{"compound": "intermetallic BaZrIr", "space_group": "#129", "method": "PBEsol", "volume [Å³/atom]": 27}
{"compound": "Rb3Na3As2 (rubidium sodium arsenide)", "space_group": "#166", "method": "r²SCAN+SOC", "volume [Å³/atom]": 37}
{"compound": "intermetallic KBaBi", "space_group": "#216", "method": "PBEsol", "volume [Å³/atom]": 47}
{"compound": "HgZn3TeS3", "space_group": "Cm", "method": "WC", "volume [Å³/atom]": 23}
{"compound": "intermetallic TaAuZn4", "space_group": "#191", "method": "rMS-RPBEl", "volume [Å³/atom]": 15}
{"compound": "intermetallic Ta3Cr", "space_group": "#123", "system": "+2% biaxial strain parallel to (100)", "method": "r2SCAN", "volume [Å³/atom]": 17}
{"compound": "PtGaGe (platinum gallium germanide)", "space_group": "#216", "method": "OFR2", "volume [Å³/atom]": 18}
{"compound": "Re2NiSn3", "space_group": "Cmmm", "method": "HSE06", "volume [Å³/atom]": 19}
{"compound": "intermetallic TiMo2Cr", "space_group": "#123", "method": "r2SCAN", "volume [Å³/atom]": 15}
{"compound": "intermetallic VWCuPt", "space_group": "#47", "method": "revTPSS", "volume [Å³/atom]": 14}
{"compound": "half-Heusler BiPdLu", "space_group": "#216", "method": "PBEsol", "volume [Å³/atom]": 23}
{"compound": "ZrS3 (zirconium trisulphide)", "space_group": "#11", "system": "uniaxial strain ε = -1% along [100]", "method": "LDA", "volume [Å³/atom]": 19}
{"compound": "MgZn3Se4 (magnesium zinc selenide)", "space_group": "#215", "method": "LDA", "volume [Å³/atom]": 22}
{"compound": "Y3CuSnSe7", "space_group": "P63", "method": "PET-OMAD-S (machine-learned potential)", "volume [Å³/atom]": 23}
{"compound": "intermetallic RhPtZnSn", "space_group": "#47", "method": "PET-MAD-S 1.6 (machine-learned potential)", "volume [Å³/atom]": 16}
{"compound": "D019 Co3W", "system": "-3% biaxial strain parallel to (10-10)", "method": "CHGNet 0.3.0 (machine-learned potential)", "volume [Å³/atom]": 11, "experimental value": "unstrained Co3W (P63/mmc): volume = 11.69 Å³/atom (diffraction)"}
{"compound": "TiSe2 (titanium(IV) selenide)", "space_group": "#60", "method": "GFN1-xTB (tight binding)", "remark": "doubtful: it relaxed to a cell whose proportions differ from the given one's by over 8%", "volume [Å³/atom]": 20, "experimental value": "TiSe2 (P-3m1): volume = 21.60 Å³/atom (diffraction)"}
{"compound": "Sc2Te3", "space_group": "C2/c", "method": "LDA", "volume [Å³/atom]": 28, "experimental value": "Sc2Te3 (Fddd): volume = 29.41 Å³/atom (298 K, diffraction)"}
{"compound": "TaLaAsO", "space_group": "#129", "method": "HSE06", "volume [Å³/atom]": 19}
{"compound": "Ga4P3As", "space_group": "#38", "method": "LDA", "volume [Å³/atom]": 20}
{"compound": "KYTe2 (potassium yttrium telluride)", "space_group": "#166", "method": "HSE06", "volume [Å³/atom]": 36}
{"compound": "MgBeGe2As4", "space_group": "#121", "method": "rVV10", "volume [Å³/atom]": 23}
{"compound": "intermetallic TaIrCo4", "space_group": "#216", "method": "PET-OMat-S (machine-learned potential)", "volume [Å³/atom]": 12}
{"compound": "wurtzite boron monoarsenide", "system": "+1% biaxial strain parallel to (10-10)", "method": "PBEsol", "volume [Å³/atom]": 14, "experimental value": "unstrained BAs (F-43m): volume = 13.63 Å³/atom (diffraction)"}